{"formula": "RuBr3", "sg": "Pmmn", "xc": "r2SCAN+rVV10", "ratio of bulk modulus to shear modulus": 1.92, "longitudinal sound velocity [km s⁻¹]": 2.48, "transverse acoustic velocity [km s⁻¹]": 1.37, "v_m [km s⁻¹]": 1.53, "Debye temperature (Θ_D) [K]": 153, "minimum phonon thermal conductivity [W m-1 K-1]": 0.33, "lab value": "RuBr3 (BiI3-type honeycomb, R-3): Debye temperature 159 K (powder, calorimetric, relaxation calorimetry)"}
{"formula": "Y-Ir-In compound YIrIn2", "sg": "Cmcm", "xc": "r²SCAN", "remark": "metallic, and in good metals electrons carry most of the heat", "ratio of bulk modulus to shear modulus": 2.99, "longitudinal sound velocity [km s⁻¹]": 3.93, "transverse acoustic velocity [km s⁻¹]": 1.89, "v_m [km s⁻¹]": 2.13, "Debye temperature (Θ_D) [K]": 226, "minimum phonon thermal conductivity [W m-1 K-1]": 0.55}